Computed values

With Stillinger-Weber (force field), we obtain for CdZn<sub>5</sub>S<sub>3</sub>Se<sub>3</sub> (Cm, #8) ((001) biaxial strain, ε = -1.5%) a strain-induced change in total energy of 3.852 meV per atom and a mean biaxial stress (tension positive) of -1.905 GPa.
Calculations on K3MnCu2F9 (P4/mmm) with r2SCAN yield a largest atomic spin magnetic moment of 4.440 μ_B.
With PBEsol, we obtain for Ti2NO (R-3m) (on the lattice of Zr2NO) a computed electronic band gap of 0.00 eV.
With PBEsol, we obtain for Ba<sub>2</sub>TiSnO<sub>6</sub> (barium titanium tin oxide) (P4/mmm, #123) (at 5 GPa) a cell volume per atom of 12.9 A^3/atom.
Calculations on ordered ZrS0.5Se0.5Te (P3m1, No. 156) with PBE+D3(BJ) yield a crystal density of 5.806 g/cm³, a ⟨d<sub>NN</sub>⟩ of 2.720 Å, an a of 3.736 Å and a Zr-site bond length averaged over the 6 nearest neighbours of 2.773 Å.
With PBEsol, we obtain for AlSe (I4/mcm) an average DOS within approximately ±0.2 eV of the Fermi level of 0.083 states/eV per atom.
Calculations on CaAl2Si2-type BaCd<sub>2</sub>As<sub>2</sub> (P-3m1, #164) with PET-OMat-S (machine-learned potential) yield a cell volume per atom of 28.5 A^3/atom.
With GLLB-SC, we obtain for ScCu<sub>2</sub>InO<sub>4</sub> (scandium copper indium oxide) (C2/m, #12) (-3% (001) biaxial strain, out-of-plane dimension fixed) an electron effective mass m* of 0.52 mₑ.
Calculations on GeSi<sub>2</sub>N<sub>4</sub> (Pm, #6) (at 20 GPa) with r2SCAN yield a computed electronic band gap of 4.71 eV.
Calculations on PbAl2TiO6 (P4/mmm) with r2SCAN yield an E<sub>form</sub> of -2.47 eV/atom.
Calculations on Cs2CrCl4 (I4/mmm) with PBEsol yield a computed electronic band gap of 0.00 eV.
Calculations on a two-dimensional crystal of GeTe<sub>2</sub> with PBE yield a vacuum work function of 4.26 eV.
With PBEsol+U, we obtain for VO<sub>2</sub>(R) an electronic density of states at the Fermi level N(E<sub>F</sub>) of 0.482 states/eV per atom, a spin polarization P close to the Fermi level of 100 % and a largest atomic spin magnetic moment of 1.105 μ_B.
Calculations on intermetallic Fe<sub>2</sub>PtPd (P4/mmm, #123) with PBEsol yield an average DOS within approximately ±0.2 eV of the Fermi level of 0.669 states/eV per atom, a Fermi velocity averaged over the Fermi surface of 4.583 10⁵ m/s, a spin polarization P close to the Fermi level of -50.68 % and a largest atomic spin magnetic moment of 3.021 μ_B.
With PET-OMat-S (machine-learned potential), we obtain for ZrSi<sub>7</sub>C<sub>8</sub> (P3m1, #156) an E<sub>form</sub> of -0.15 eV/atom.
Calculations on ZrSnSe<sub>4</sub> (zirconium tin selenide) (Cmmm, #65) (at 4.5 GPa) with r2SCAN yield a cell volume per atom of 25.5 A^3/atom.
Calculations on cubic VO with MACE-MPA-0 (machine-learned potential) yield a cell volume per atom of 11.0 A^3/atom. As measured, VO (Fm-3m) has a volume of 8.57 Å³/atom (diffraction).
Calculations on CaSc<sub>2</sub>NbO<sub>6</sub> (calcium scandium niobium oxide) (R32, #155) with PBEsol yield an average DOS within approximately ±0.2 eV of the Fermi level of 0.431 states/eV per atom.
With PBEsol, we obtain for Sr<sub>2</sub>InNbS<sub>6</sub> (strontium indium niobium sulfide) (Pmm2, #25) a crystal density of 3.811 g/cm³, a ⟨d<sub>NN</sub>⟩ of 2.505 Å, an a of 4.575 Å, a cell length b of 8.393 Å, a c-axis length of 6.530 Å and a Nb-site bond length averaged over the 5 nearest neighbours of 2.341 Å.
Calculations on HfZrPdP (hafnium zirconium palladium phosphide) (P2<sub>1</sub>/m, #11) with PW91 yield an E<sub>form</sub> of -0.95 eV/atom.
Calculations on ScAl<sub>3</sub>N<sub>4</sub> (scandium aluminum nitride) (Pm-3m, #221) (ε = +3% along [110], all other strain components zero) with PBEsol yield a lowest q = 0 optical phonon frequency ν<sub>opt</sub> (minus sign if imaginary) of 222.9 1/cm and an average electronic part of the relative permittivity of 6.753.
With r2SCAN, we obtain for intermetallic AlW (P3m1, #156) an a of 2.817 Å, a c-axis length of 13.70 Å, a crystal density of 11.16 g/cm³ and a ⟨d<sub>NN</sub>⟩ of 2.763 Å.
Calculations on B1 AgF with PET-MAD-S 1.6 (machine-learned potential) (remark: without LO-TO splitting) yield a highest optical phonon frequency at Γ of 201 1/cm. In experiments on AgF (Fm-3m), the zone-centre TO phonon is 5.1 THz (NaCl structure).
Calculations on FeCo2Nb2O8 (C2/c) with PBE+U yield an a of 19.45 Å, a cell length b of 6.053 Å, a c-axis length of 5.180 Å and a lattice angle β of the conventional cell of 90.70 °.
With PBE, we obtain for NbP (niobium phosphide) (P-6m2, #187) ((0001) biaxial strain, ε = +1%) a cell volume per atom of 16.3 A^3/atom.
With PET-OMat-S (machine-learned potential), we obtain for PdCu5Sn2 (Pmm2) a shear modulus (VRH average) of 33.62 GPa, an isotropic Young's modulus in the Voigt–Reuss–Hill (VRH) scheme of 91.49 GPa, a Hill-averaged Poisson ratio of 0.361, a longitudinal wave velocity of the polycrystalline aggregate of 4.076 km s⁻¹, a transverse acoustic velocity v<sub>T</sub> in polycrystalline form of 1.903 km s⁻¹ and a Debye temperature from elastic constants of 259.9 K.
With r2SCAN, we obtain for Ni<sub>2</sub>GeSi (Pmm2, #25) (remark: doubtful: it includes the strain energy of another functional's geometry) an E<sub>form</sub> of -0.24 eV/atom.
Calculations on a two-dimensional crystal of SnBrI (constrained to the PbBrI lattice) with HSE06@PBE yield a computed minimum direct band gap of 3.309 eV.
Calculations on CuAlSiSe<sub>4</sub> (I-4, #82) ((001) biaxial strain, ε = +1.5%) with rSCAN yield a computed minimum direct band gap of 1.957 eV.
With PBE, we obtain for Ba4PbSn5O15 (P4/mmm) (remark: doubtful) a hole effective mass (harmonic mean over directions) of 1.721 mₑ.
With PBE0, we obtain for BePbSSe (R3m) a computed minimum direct band gap of 3.497 eV.
With PBE, we obtain for GeTi<sub>2</sub>O<sub>4</sub> (Fd-3m, #227) a crystal density of 4.516 g/cm³, a ⟨d<sub>NN</sub>⟩ of 2.086 Å, an a of 8.809 Å and a Ti-site bond length averaged over the 6 nearest neighbours of 2.078 Å.